TaRuBi (F-43m), on the lattice of TaRuSb by HSE03 -> calculated band gap 1.22 eV
WSCl4 (#2) by HSE06+D3(BJ) -> volume 25.1 Å³/atom; vs experiment: volume 26.27 Å³/atom (diffraction)
AlIn2Hf (#119) by PBEsol -> lowest optical phonon at the zone centre (negative if imaginary) 71.91 cm⁻¹
Zn3HgCd2S6 (#156), +2% biaxial strain in the (10-10) plane, other dimensions held by PBEsol (remark: without LO-TO splitting) -> top optical phonon 316 cm-1
Ag3PdCu2Sn2 (Amm2) by PBEsol -> volume 16.4 Å³/atom
TiZrTe4 (#10), +1.8% shear strain between [010] and [100] by HSE06+D3(BJ) (remark: without LO-TO splitting) -> top optical phonon 285 cm-1
AlAuScLi (#216) by PBEsol -> static permittivity 24.5
Sn4Au2Pd (#166) by PET-MAD-S 1.6 (machine-learned potential) -> volume 23.1 Å³/atom
CdB2ZrS3O3 (#1) by r2SCAN -> density 3.565 g/cm³, mean distance to the nearest neighbour 1.677 Å, lattice constant a 5.594 Å, lattice constant b 5.686 Å, lattice constant c 6.646 Å, mean distance from the Cd site to its 12 nearest neighbours 3.112 Å
Al3GaP3As (#25) by LDA -> volume 20.6 Å³/atom
NiRhCoAl (#47) by N12 -> volume 11.9 Å³/atom
Ga2Mn2YC (#123), -1% uniaxial strain along [100] by HSE06 -> lowest optical phonon at the zone centre (negative if imaginary) 136.3 cm⁻¹
CaN2 (#139) by HSE06 -> volume 12.7 Å³/atom
In2Ga2PAs3 (Fmm2) by HSE06 -> volume 24.9 Å³/atom
Al3Co2Mn (#123) by r2SCAN (remark: doubtful) -> transverse speed of sound in a polycrystal 4.191 km/s, elastic Debye temperature 599.7 K
AlSc4N5 (#87) by MS1 -> volume 11.0 Å³/atom